## V2O5 (Pnma)
r²SCAN+U+rVV10 results
mean atomic volume: 12.2 Å³/atom
measured: V2O5 (Pmmn): volume 12.91 Å³/atom (diffraction)

## Ni<sub>2</sub>(PO<sub>4</sub>)F (Cc)
r2SCAN results
mean atomic volume: 10.6 Å³/atom

## Re<sub>4</sub>Si<sub>7</sub> (P-4c2)
r2SCAN results
mean atomic volume: 13.7 Å³/atom

## GaSbO4 (Cmmm)
HSE06 results
mean atomic volume: 10.8 Å³/atom

## ScNb3N4 (Pm-3m)
r2SCAN results
mean atomic volume: 10.8 Å³/atom

## Ga<sub>2</sub>Ge<sub>3</sub>Se (I-4m2)
r²SCAN+rVV10 results
mean atomic volume: 23.2 Å³/atom

## LiRu<sub>7</sub>N<sub>2</sub> (R3m)
r2SCAN results
mean atomic volume: 11.7 Å³/atom

## Sr18NiTi6Ge2O36 (Fmmm)
r2SCAN results
mean atomic volume: 13.4 Å³/atom

## SbCl<sub>2</sub>F (Pnma)
HSE06+D3 results
mean atomic volume: 24.2 Å³/atom

## RaHg2Po3 (Cmcm)
r²SCAN+D4 results
mean atomic volume: 36.2 Å³/atom

## alpha-gallium oxyhydroxide
r2SCAN results
mean atomic volume: 8.2 Å³/atom
measured: volume 8.21 Å³/atom (303 K, diffraction)

## CuScSe2 (P3m1)
HSEsol results
mean atomic volume: 20.5 Å³/atom

## Tb2O(SeO3)2 (P42/ncm)
r2SCAN results
mean atomic volume: 13.3 Å³/atom
measured: volume 13.43 Å³/atom (diffraction)

## NaWN<sub>2</sub> (P6<sub>3</sub>/mmc)
rev-vdW-DF2 results
mean atomic volume: 11.0 Å³/atom

## Ac<sub>2</sub>PbSe (Cmcm)
r²SCAN+rVV10 results
mean atomic volume: 34.4 Å³/atom

## ScSbO<sub>4</sub> (Pnc2)
r2SCAN results
mean atomic volume: 11.6 Å³/atom

## Ti<sub>4</sub>CN<sub>2</sub> (Cmmm)
r2SCAN results
mean atomic volume: 10.9 Å³/atom

## W<sub>2</sub>CuGaAl<sub>4</sub> (P4<sub>2</sub>/mcm)
r2SCAN results
mean atomic volume: 14.3 Å³/atom

## KCo<sub>2</sub>Ge<sub>2</sub> (I4/mmm)
r2SCAN results
mean atomic volume: 19.4 Å³/atom

## ScIr<sub>3</sub>B<sub>4</sub> (P6<sub>3</sub>/m)
r2SCAN results
mean atomic volume: 10.8 Å³/atom
measured: volume 10.69 Å³/atom (diffraction)

## famatinite-type In<sub>0.25</sub>Ga<sub>0.75</sub>N
r2SCAN results
mean atomic volume: 12.4 Å³/atom

## Sc3Mg7N2 (R-3m)
r2SCAN results
mean atomic volume: 19.1 Å³/atom

## TaPd<sub>4</sub> (I4/m)
PBEsol results
mean atomic volume: 14.9 Å³/atom

## NaRuO<sub>3</sub> (Pnma)
r2SCAN results
mean atomic volume: 10.6 Å³/atom